Formula  Symmetry  System  Functional  Remark  Result  experimental value
wurtzite beryllium monoxide  -  -  GGA-PBEsol  -  average volume per atom 6.9 Å3/atom  volume = 6.90 Å³/atom (diffraction)
ordered MoS₁.₅Te₀.₅  P3m1  neutral vacancy on the sulfur sublattice (site 3 of 3), 24-atom simulation cell  LDA  doubtful  total magnetic moment per cell 0.000 Bohr magnetons  -
AlGaPSb  Pm  -  r²SCAN  -  bulk modulus B_0 67 GPa  -
Cs₄Ga₃BSe₁₂  P1  -  GGA-PBE  -  electron effective mass 0.77 m0  -
hexagonal cadmium(II) selenide  -  (112̄0) surface plane, d_slab = 8.6 Å  PBE0@PBE  -  calculated electronic band gap 3.06 eV  bulk CdSe (P63mc): band gap = 1.7 eV (bulk)
Li₃Cu₂O₄  C2/m  -  GGA-PBEsol  -  a-axis lattice constant 9.913 Å; unit-cell parameter b 2.764 Å; c 7.164 Å  a = 9.946, b = 2.778, c = 7.26 Å (powder, diffraction, on the paper's own axes)
RuNiSnSi  Pmn2₁  (100) surface plane, d_slab = 5.5 Å  r²SCAN  -  surface energy γ 1.79 J/m^2  -
B₂AsSb  P3m1  (112̄0) surface plane, d_slab = 7.1 Å  LAK  doubtful: it includes the strain energy of another functional's geometry  surface energy γ 0.99 J/m^2  -
Hf  Cmcm  -  PW91  -  density of states N(E) averaged over approximately E_F ± 0.4 eV 0.914 states/eV per atom  -
InAlSO₂  P1  -  WC  -  hole effective mass m_h* harmonically averaged over directions 1.401 m0  -
HfZrCu₂Si₄  P4mm  germanium substitutional on silicon (site 1 of 3), 1/16 substitution  PET-OMAD-S (machine-learned potential)  -  energy of substitution 0.18 eV  -
orthorhombic nickel monogermanide  Pnma  (010) surface plane, d_slab = 5.2 Å  LDA  doubtful: it includes the strain energy of another functional's geometry  surface energy γ 1.76 J/m^2  -
InGaSSe  P3m1  -  HSE06@PBE  -  calculated smallest valence-to-conduction band gap at the same k-point 1.379 eV  -
Ga₃PSb₂  Imm2  (010) surface plane, d_slab = 19.0 Å  GGA-PBE  -  calculated electronic band gap 0.23 eV  -
zinc metatitanate (ZnTiO₃)  C2/m  -  GGA-PBE  -  calculated electronic band gap 1.98 eV  ZnTiO3 (R-3): band gap = 3.1 eV
Ga4AlAs5  Cm  -  GGA-PBE  -  a-axis lattice constant 13.51 Å; unit-cell parameter b 4.077 Å; c 9.978 Å  -